Calculated properties

Within HSE06, the (10-10) facet of CdZn2Se3 (No. 157) (18.4 Å film) is found to have a calculated smallest direct gap of 2.308 eV.
A substitutional indium impurity at the aluminum site (site 1 of 3) in Pd4NiAl5 (No. 123) (1 in 20) was studied in r2SCAN, where its lattice constant a equals 3.009 Å, its lattice constant c equals 15.35 Å, its mean distance from the doped site to its 8 nearest neighbours equals 2.746 Å and its change in volume per atom equals 1.261 %.
A substitutional gallium impurity at the zinc site in BaAg2Zn2 (No. 139) (1 in 10) was studied in r2SCAN+D3(BJ), where its substitution energy equals -0.3 eV.
Ruddlesden-Popper Ba2ZrO4 was studied in HSE06, where its volume equals 17 Å³ per atom. As measured, Ba2ZrO4 (I4/mmm) has a volume of 17.16 Å³/atom (diffraction).